DFT results

1. 2H-WSe2 (P63/mmc): DFT-LDA volume per atom 19.6 Å^3/atom; vs measured: volume = 20.26 Å³/atom (diffraction)
2. zirconium niobium fluoride (ZrNbF$_6$) (#225), +3% biaxial strain in the (001) plane: DFT (PBE) average DOS within approximately ±0.2 eV of the Fermi level 1.175 states/eV per atom, strain energy 25.12 meV per atom, avg. in-plane stress (+ = tension) 6.693 GPa
3. half-Heusler CoTiAs: DFT (PBE) K$_0$ 173 GPa
4. intermetallic Fe$_6$PtAu (#123): MACE-MPA-0 (machine-learned potential) K$_0$ 160 GPa